Computed values

ordered Hf0.5Ti0.5VO4 [Pm, monoclinic], biaxial ε∥ = +2.4%, (010) plane
functional: DFT (PBEsol)
average volume per atom: 17.4 A^3/atom

tavorite LiHFePO5, ferromagnetic
functional: DFT (PBE)
average volume per atom: 10.1 A^3/atom
expt.: LiHFePO5 (P-1): volume 9.72 Å³/atom (diffraction)

TiSc2PbO6 [R32, rhombohedral], at p = 6 GPa
functional: DFT-LDA
average volume per atom: 11.6 A^3/atom

ordered HgSe0.25Te0.75 [P-43m, cubic]
functional: DFT (PBE)
average volume per atom: 35.3 A^3/atom

Pb2NbZrO6 [P4/mmm], +2% biaxial strain in the (001) plane
functional: CHGNet 0.3.0 (machine-learned potential)
average volume per atom: 14.8 A^3/atom

ordered W0.5Mo0.5Te2 [P-6m2, hexagonal], biaxial ε∥ = +1.6%, (0001) plane
functional: rev-vdW-DF2
average volume per atom: 26.3 A^3/atom

AlGa2P3 [Cc, monoclinic]
functional: GFN1-xTB (tight binding)
average volume per atom: 22.1 A^3/atom

CdO [Fm-3m], -0.8% uniaxial strain along [110]
functional: PET-OMat-S (machine-learned potential)
average volume per atom: 13.7 A^3/atom
expt.: unstrained CdO (Fm-3m): volume 12.95 Å³/atom (diffraction)

Ba2ZrSnO6 [Fm-3m], +1% biaxial strain in the (001) plane
functional: PET-OMat-S (machine-learned potential)
average volume per atom: 15.1 A^3/atom

AlInMgO4 [R3m, rhombohedral], at p = 1.5 GPa
functional: SevenNet-l3i5 (machine-learned potential)
average volume per atom: 11.4 A^3/atom

antifluorite magnesium plumbide, +1.5% axial strain in the [001] direction
functional: DFT (PBE)
average volume per atom: 27.7 A^3/atom
expt.: unstrained Mg2Pb (Fm-3m): volume 26.62 Å³/atom (diffraction)

scandium monochloride (ScCl) [R-3m, rhombohedral]
functional: r2SCAN+rVV10
average volume per atom: 23.3 A^3/atom

HfZrN2 [P-1]
functional: PET-MAD-S 1.6 (machine-learned potential)
average volume per atom: 11.8 A^3/atom

Ca6PSbCl6 [P4/mmm, tetragonal]
functional: DFT (PBEsol)
average volume per atom: 27.7 A^3/atom

rutile GeO2 [P42/mnm], -2% biaxial strain in the (001) plane
functional: DFT (PBE)
average volume per atom: 9.5 A^3/atom
expt.: unstrained GeO2 (P42/mnm): volume 9.26 Å³/atom (diffraction)

cubic perovskite lead hafnate, input space group Pmmm, No. 47
functional: SevenNet-l3i5 (machine-learned potential)
average volume per atom: 14.4 A^3/atom
expt.: PbHfO3 (Pbam): volume 14.10 Å³/atom (100 K, diffraction)

ordered NbAs0.25P0.75 [Pmm2, orthorhombic], biaxial ε∥ = +1%, (001) plane
functional: r2SCAN meta-GGA
average volume per atom: 16.5 A^3/atom

WTa3Hf2C6 [Cm, monoclinic], biaxial ε∥ = +2%, (001) plane
functional: DFT (PBE)
average volume per atom: 11.8 A^3/atom

B2 AuZn [Pm-3m]
functional: MS2
average volume per atom: 15.3 A^3/atom
expt.: volume 15.58 Å³/atom (diffraction)

MoZrP [P-62m, hexagonal], biaxial ε∥ = +0.8%, (0001) plane
functional: DFT (PBEsol)
average volume per atom: 15.7 A^3/atom

antiperovskite Fe3MnN
functional: PET-OMat-S (machine-learned potential)
average volume per atom: 10.7 A^3/atom

sodium bismuth sulfide (NaBiS2) [R-3m, rhombohedral], biaxial ε∥ = -1.5%, (0001) plane
functional: PBE+D3(BJ)
average volume per atom: 22.8 A^3/atom

GeSb2Se4 [I-4m2], at 1 GPa
functional: DFT (PBE)
average volume per atom: 26.6 A^3/atom

GaB2Sb3 [P3m1]
functional: DFT (PBE)
average volume per atom: 21.8 A^3/atom

zincblende aluminium phosphide
functional: DFT-LDA
average volume per atom: 20.1 A^3/atom

SnPb2Se3 [I4/mmm, tetragonal]
functional: DFT (PBEsol)
average volume per atom: 27.7 A^3/atom

Heusler LiAg2In [Fm-3m]
functional: r2SCAN meta-GGA
average volume per atom: 17.7 A^3/atom
expt.: volume 17.72 Å³/atom (diffraction)

CrLaGe3 [P63/mmc, hexagonal], biaxial ε∥ = -1.5%, (11-20) plane
functional: PET-OMat-S (machine-learned potential)
average volume per atom: 18.9 A^3/atom
expt.: unstrained CrLaGe3 (P63/mmc): volume 19.20 Å³/atom (295 K, diffraction)

Pd2Co3Si10 [C2/m, monoclinic]
functional: DFT (PBEsol)
average volume per atom: 13.7 A^3/atom

GaLiSiO4 [I212121, orthorhombic], at p = 3 GPa
functional: DFT (PBEsol)
average volume per atom: 10.4 A^3/atom
expt.: GaLiSiO4 (R3) at ambient pressure: volume 11.64 Å³/atom (diffraction)

W2MoSi6 [C222], +1% biaxial strain in the (001) plane
functional: PET-OMAD-S (machine-learned potential)
average volume per atom: 13.4 A^3/atom

In2IrLi [Fm-3m, cubic]
functional: PET-OMat-S (machine-learned potential)
average volume per atom: 17.5 A^3/atom
expt.: volume 16.88 Å³/atom (diffraction)